Calculated properties

[DFT (LDA)] B2 CuPd in #221: volume per atom = 12.5 A^3/atom [experiment: volume 13.34 Å³/atom (diffraction)]
[DFT-PBEsol] AlPb2NbO6 in Amm2: volume per atom = 12.2 A^3/atom
[rev-vdW-DF2] SO₃ in #114, at p = 2 GPa: volume per atom = 12.3 A^3/atom [experiment: SO3 (Pna21) at ambient pressure: volume 14.49 Å³/atom (diffraction)]
[DFT-PBEsol] Ni5CoCu4Bi2 in Cm: volume per atom = 13.1 A^3/atom
[DFT (LDA)] RuNaO₃ in #11 (remark: doubtful): volume per atom = 11.3 A^3/atom
[rev-vdW-DF2] O in #139, at p = 4 GPa: volume per atom = 9.7 A^3/atom
[r2SCAN+D4] C₄H₉Sb₇ in #11 (remark: doubtful: the cells may differ in a second way, such as a distortion that only some of them made, so their differences needn't come from the stated change): volume per atom = 18.6 A^3/atom
[HSE06+D3] C14H8O2 in P21/c, at 1.5 GPa: volume per atom = 8.9 A^3/atom [experiment: C14H8O2 (P21/c) at ambient pressure: volume 9.87 Å³/atom (diffraction)]
[PET-MAD-S 1.6 (machine-learned potential)] Ag₅Pd₄ in #12: volume per atom = 16.2 A^3/atom
[HSE06+D3] C₄H₂₀B₄Cl₂N₂O₆ in #2, at p = 0.5 GPa: volume per atom = 9.1 A^3/atom
[DFT (r2SCAN)] NaHCl₂ in #58, +1.5% uniaxial strain parallel to [010]: volume per atom = 20.7 A^3/atom
[PET-OMat-S (machine-learned potential)] Zn4TeSSe2 in P1: volume per atom = 24.2 A^3/atom